{"formula": "HfC (hafnium carbide)", "sg": "P6_3/mmc", "case": "starting from the wurtzite structure", "xc": "PBEsol", "V/N [Å³/atom]": 14.5}
{"formula": "Heusler Ni2MnSi", "xc": "PBE", "magnetic moment [μB per atom]": 0.95}
{"formula": "PAsO4", "sg": "Pnma", "case": "-3% biaxial strain in the (100) plane", "xc": "LDA", "hole effective mass (harmonic mean over directions) [m₀]": 2.374, "strain energy [meV/atom]": 10.85, "average in-plane stress (σ_xx + σ_yy)/2 (tensile > 0) [GPa]": -5.062}
{"formula": "CsCl-type ScCu", "xc": "PBE", "θ_D^el [K]": 359.6}
{"formula": "GaBP2", "sg": "P3m1", "xc": "revPBE", "lowest zone-center optical phonon frequency (negative if imaginary) [cm^-1]": 118.1}
{"formula": "Mn2Fe3 intermetallic", "sg": "Fmmm", "case": "-2.4% biaxial strain parallel to (001)", "xc": "MACE-MPA-0 (machine-learned potential)", "V/N [Å³/atom]": 10.7}
{"formula": "Ca2ScTaO6 (calcium scandium tantalum oxide)", "sg": "P4/mmm", "xc": "HSE03", "computed E_g [eV]": 3.05}
{"formula": "B2 AlRu", "xc": "PBEsol", "lattice parameter a [angstrom]": 2.981, "mass density [g/cm³]": 8.027, "mean nearest-neighbor separation [angstrom]": 2.582, "observed": "a = 2.992 Å (diffraction), density 7.95 g/cm³ (B2)"}